First-principles data

According to r²SCAN, the Cu interstitial in monoclinic Pd7Au5 [C2/m] has a binding energy of an extra copper atom to the host lattice of -2.15 eV, a relaxation volume of one Cu interstitial of 20.9 Å^3 and a total magnetic moment of the cell with one extra Cu atom relative to the pristine cell of 0.00 μB.

According to r2SCAN+rVV10, rhombohedral PtAu2Sn4 [R-3m] has a weighted surface energy of the Wulff shape of 0.80 J/m², a percentage of total facet area from the dominant form in the equilibrium morphology of 34 %, a flatness of the Wulff construction of 1, an elongation of the Wulff shape of 1.12, a sphericity of the equilibrium crystal shape of 0.95 and a nanoparticle formation energy (size 5 nm) of -0.075 eV/atom.

At the r2SCAN+U ΔSCF, scaled to measurement level, orthorhombic Y3GaO6 [Cmc2_1] shows an est. first 4f-to-5d transition energy of Ce(III) in absorption of 3.01 eV.

According to r2SCANh, monoclinic Ca7Ag16ZnSe16 [Cm] (spin polarization neglected) has an average volume per atom of 23.2 Å^3/atom.

At the r²SCAN level, the (10-12) surface plane of hexagonal LaPdP [P6_3/mmc] (remark: on (10−12), with the saddle 0.81 eV below the gas) shows a r2SCAN H2S(g) dissociative chemisorption barrier of 0.00 eV.

At the r2SCAN+rVV10 level, Sc5SbAs2 [Pnma] shows a ΔE_f of -1.09 eV/atom.

At the r²SCAN level, monoclinic CuMg5O6 [C2/m] shows a maximum on-site magnetic moment of 0.67 μB, a saturation magnetisation μ_0M_s of 0.00 T and an energy of the lowest non-ferromagnetic order relative to the ferromagnetic state of -5 meV per magnetic atom.

According to r2SCAN+U, triclinic ScWO4 [P-1] has an average volume per atom of 11.6 Å^3/atom.

At the GGA-PBEsol level, ZrW2 [Fd-3m] shows an average volume per atom of 18.2 Å^3/atom. Measurements on ZrW2 (Fd-3m) find a volume of 18.51 Å³/atom (diffraction).

At the GGA-PBEsol level, cubic Ti2WPd [Fm-3m] shows a modulus of rigidity (G) of 85 GPa and a Young's modulus of 222 GPa.

At the r²SCAN level, Sc2SiSe [Cmcm] shows a B_0 of 93 GPa.

According to r²SCAN, the H interstitial in tetragonal Al4Si [I4/m] has a total magnetic moment of the cell with one extra H atom relative to the pristine cell of 0.00 μB.